At the GGA-PBE level, Cd6S3Se2Te (space group P4/mmm) (at 4 GPa) shows a volume of 21.9 Å³/atom. When unstrained CeMg (Pm-3m) is measured, the volume is 29.61 Å³/atom (diffraction). According to PW91, CeMg (space group Pm-3m, No. 221) (+1.6% uniaxial strain along [001]) has a volume of 27.9 Å³/atom. According to r²SCAN, Hf2CSn MAX phase (space group P63/mmc, No. 194) has a volume of 17.3 Å³/atom. In the lab, VN (Fm-3m) shows a volume of 8.79 Å³/atom (diffraction). At the rev-vdW-DF2 level, δ-vanadium mononitride shows a volume of 8.6 Å³/atom. At the GGA-PBEsol level, La3YO6 (space group Pm, No. 6) (-0.5% biaxial strain in the (001) plane) shows a volume of 15.2 Å³/atom. At the r2SCAN+D3(BJ) level, Cs4CdAsP (space group R3m, No. 160) shows a volume of 45.9 Å³/atom. At the GGA-PBE level, ScIn2GaO6 (space group R3, No. 146) shows a volume of 12.1 Å³/atom. At the BLYP+U level, ordered LiTa0.5Nb0.5O3 (space group P4/m, No. 83) shows a volume of 12.0 Å³/atom. Experimentally, ZnAl2O4 (Fd-3m) has a volume of 9.44 Å³/atom (diffraction). At the MACE-MPA-0 (machine-learned potential) level, zinc aluminate spinel shows a volume of 9.8 Å³/atom. Measurements on Nb2O5 (C2/c) find a volume of 11.91 Å³/atom (diffraction). At the MACE-MPA-0+D3(BJ) (machine-learned potential) level, niobium(V) oxide (Nb2O5) (space group I4/mmm, No. 139) shows a volume of 19.3 Å³/atom. According to GGA-PBE, ordered In0.4Ga0.4Al0.2As (space group R3m, No. 160) (+1% uniaxial strain along [1-100]) has a volume of 26.1 Å³/atom. At the GGA-PBEsol level, CuIn2GeO6 (space group P-6m2, No. 187) (-2.4% biaxial strain in the (0001) plane) shows a volume of 11.5 Å³/atom. At the optB88-vdW level, Hf2CSi (space group R-3m, No. 166) (at 2 GPa) shows a volume of 15.5 Å³/atom. According to r²SCAN, ordered Ta0.75Nb0.25C (space group C2/m, No. 12) (+2% biaxial strain in the (001) plane) has a volume of 11.5 Å³/atom. At the SevenNet-l3i5 (machine-learned potential) level, Hg2CdSeTe2 (space group I-4m2) shows a volume of 34.7 Å³/atom. At the GGA-PBEsol level, ordered Mg0.5Hg0.5Se (space group R3m, No. 160) (+2% biaxial strain in the (10-10) plane) shows a volume of 28.6 Å³/atom.